formula, space group, functional, remark, result, experimental value
C20H22N2O10S2Zn, C2/m, r2SCAN+rVV10, -, dE_g/dP -47.5 meV/GPa; calculated band-gap deformation potential dE_g/d ln V 0.78 eV; calculated direct-gap volume deformation potential a_V 0.54 eV; bulk modulus under hydrostatic loading 16.4 GPa, -
AsBaBiCa2, P4mm, r2SCAN+rVV10, -, dE_g/dP 76.8 meV/GPa; calculated band-gap deformation potential dE_g/d ln V -1.97 eV; calculated direct-gap volume deformation potential a_V -1.53 eV; bulk modulus under hydrostatic loading 25.7 GPa, -
O3SrZr, P4/mbm, r2SCAN, -, dE_g/dP 12.4 meV/GPa; calculated band-gap deformation potential dE_g/d ln V -1.92 eV; calculated direct-gap volume deformation potential a_V -0.26 eV; bulk modulus under hydrostatic loading 155 GPa, "O3SrZr (Pnma): bulk modulus 157 GPa (powder, quoted from McKnight et al. and Knight and Bull)"
As2Au2F12Se6, P-1, r2SCAN+rVV10, -, dE_g/dP -4.3 meV/GPa; calculated band-gap deformation potential dE_g/d ln V 0.12 eV; calculated direct-gap volume deformation potential a_V 0.85 eV; bulk modulus under hydrostatic loading 27.2 GPa, -
BiInO3, Pnma, r2SCAN, -, dE_g/dP 30.6 meV/GPa; calculated band-gap deformation potential dE_g/d ln V -4.54 eV; calculated direct-gap volume deformation potential a_V -4.79 eV; bulk modulus under hydrostatic loading 148 GPa, -
BiFeO4, Cmmm, r2SCAN+U, -, dE_g/dP 24.3 meV/GPa; calculated band-gap deformation potential dE_g/d ln V -4.21 eV; calculated direct-gap volume deformation potential a_V -4.21 eV; logarithmic volume derivative of the magnetic moment 0.01; bulk modulus under hydrostatic loading 173 GPa, -
LaY2TaO7, Cmcm, r2SCAN, -, dE_g/dP 5.9 meV/GPa; calculated band-gap deformation potential dE_g/d ln V -0.98 eV; calculated direct-gap volume deformation potential a_V -1.50 eV; bulk modulus under hydrostatic loading 166 GPa, -
B3H8Na, Pmmn, r2SCAN+rVV10, -, dE_g/dP -181 meV/GPa; calculated band-gap deformation potential dE_g/d ln V 3.24 eV; calculated direct-gap volume deformation potential a_V 3.24 eV; bulk modulus under hydrostatic loading 17.9 GPa, -
Ho3NSe3, C2/c, r2SCAN, 4f levels left out, dE_g/dP -43.9 meV/GPa; calculated band-gap deformation potential dE_g/d ln V 3.01 eV; calculated direct-gap volume deformation potential a_V 3.01 eV; bulk modulus under hydrostatic loading 68.6 GPa, -
AlDy3NiS7, P63, r2SCAN, 4f levels left out; 4f moments left out, dE_g/dP -25.9 meV/GPa; calculated band-gap deformation potential dE_g/d ln V 1.80 eV; calculated direct-gap volume deformation potential a_V 1.41 eV; logarithmic volume derivative of the magnetic moment 0.11; bulk modulus under hydrostatic loading 69.7 GPa, -
MnSb4O12, P1, r2SCAN+U, -, dE_g/dP 30.1 meV/GPa; calculated band-gap deformation potential dE_g/d ln V -3.71 eV; logarithmic volume derivative of the magnetic moment 0.36; bulk modulus under hydrostatic loading 123 GPa, -
Rb2CrCl5·H2O, Pnma, r2SCAN+U, -, dE_g/dP -117 meV/GPa; calculated band-gap deformation potential dE_g/d ln V 1.45 eV; calculated direct-gap volume deformation potential a_V 0.96 eV; logarithmic volume derivative of the magnetic moment 0.04; bulk modulus under hydrostatic loading 12.4 GPa, -